crystal, symmetry, system, theory, remark, result, observed
cubic strontium osmium hydride Sr2OsH6, Fm-3m, -, r2SCAN+SOC, -, calculated band gap 2.50 eV, -
Bi5SbSe9, -, sheet, DFT (PBEsol), -, ionization energy 5.79 eV, -
rhombohedral Fe2Co4InAl intermetallic, R-3m, "substitutional Cr impurity at the Fe site (Cr_Fe), x_Cr = 25%", DFT (PBEsol), -, net spin moment of the cell 18.13 μB; largest spin moment on one atom 2.743 μB, -
monoclinic scandium aluminum nitride Sc4AlN5, C2/m, "neutral antisite Al on the Sc sublattice (Al_Sc) (site 1 of 2), supercell size: 30 atoms, reference: pure elements", DFT (PBE), -, formation energy 1.93 eV, -
rhombohedral Li4Ag2PbBi intermetallic, R3m, -, r2SCAN+SOC, -, density of states within about 0.4 eV of the Fermi level 0.185 states/eV per atom, -
monoclinic magnesium nickel fluoride Mg3NiF8, P2/m, -, revPBE, -, largest spin moment on one atom 1.710 μB, -
HfO2, -, "(100) film, about 10 Å thick, with Se for the outermost O", AM05, -, ionization energy 5.26 eV, -
orthorhombic Co2Ni2Si7Ge, Fmm2, -, r2SCAN meta-GGA, -, density of states within about 0.4 eV of the Fermi level 0.190 states/eV per atom, -
β-cobalt (111) surface, -, film thickness 10.0 Å, DFT (PBE), doubtful, surface energy 2.48 J/m2, "Co (Fm-3m): mean surface energy = 1.95 J/m² (solid-vapour, near melting point)"
alpha-cristobalite-like CO2, P41212, -, HSE06@PBE, -, calculated band gap 9.01 eV, -
orthorhombic Hf2ZrAl intermetallic, Pmm2, "substitutional Ta impurity at the Hf site (Ta_Hf) (next to 4 Al, 6 Hf and 2 Zr), substitution level 1/16", r2SCAN meta-GGA, -, density of states within about 0.4 eV of the Fermi level 0.833 states/eV per atom, -
Al2PSb, Ima2, "Ge substituting for P (site 2 of 2), 1 in 8", DFT (PBE), -, substitution energy 1.42 eV, -
wurtzite GaP, P63mc, "In substituting for Ga, 1 in 18", DFT (PBEsol), -, lattice constant a 3.848 Å; lattice constant c 6.343 Å; mean distance from the doped site to its 4 nearest neighbours 2.497 Å; change in volume per atom 1.360 %, -
Sc3AlN4, C2/m, "(010) surface, 7.7 Å film", DFT (PBEsol), -, electron affinity 2.94 eV, -
tetragonal Nb4CN2 (100) surface, I-4m2, film thickness 10.9 Å, DFT (PBE), -, density of states within about 0.2 eV of the Fermi level 0.462 states/eV per atom, -
L12 Fe3Ga (111) surface, Pm-3m, film thickness 8.3 Å, DFT (PBE), -, net magnetic moment 1.80 μB/atom, -
hexagonal niobium diselenide (NbSe2), P6_3/mmc, "isolated sheet, 3-layer-thick film", PBE+D3(BJ), -, density of states within about 0.2 eV of the Fermi level 0.861 states/eV per atom, -
LiBO2, P21/c, -, DFT (PBEsol), -, lattice constant a 5.847 Å; lattice constant b 4.368 Å; lattice constant c 6.405 Å; density 2.232 g/cm³; mean distance to the nearest neighbour 1.499 Å; β of the conventional cell 115.2 °, "a = 5.853, b = 4.346 Å (monoclinic, infinite BO2 chains, single crystal, P2_1/c setting, single-crystal XRD, on the paper's own axes), density = 2.18 g/cm³"
orthorhombic TiGeSi (100) surface, Fdd2, film thickness 3.7 Å, DFT (PBE), -, work function 3.91 eV, -
rhombohedral cesium cadmium fluoride (CsCdF3), R-3m, "substitutional Sr impurity at the Cs site (Sr_Cs), ε_biaxial = +3%, strain plane (111) in the ordered-cell basis, doping level 1/8", revPBE, doubtful: it includes the strain energy of another functional's geometry, substitution energy -0.81 eV, -
NiCoS2, P-3m1, "(10-10) surface, 11.6 Å film", DFT (PBEsol), -, mean distance to the nearest neighbour 2.228 Å; distance between the film's outermost nuclei 10.59 Å; shortest distance between two atoms 2.175 Å, -
Ta10NbV, C2/m, -, r2SCAN meta-GGA, -, volume 17.7 Å³/atom, -
cubic cadmium selenide (110) surface, F-43m, film thickness 12.9 Å, bond-order (force field), -, surface energy 0.75 J/m2, -
AuSn2, Pbca, "(100) surface, 6.9 Å film", r2SCAN meta-GGA, -, work function 4.14 eV, -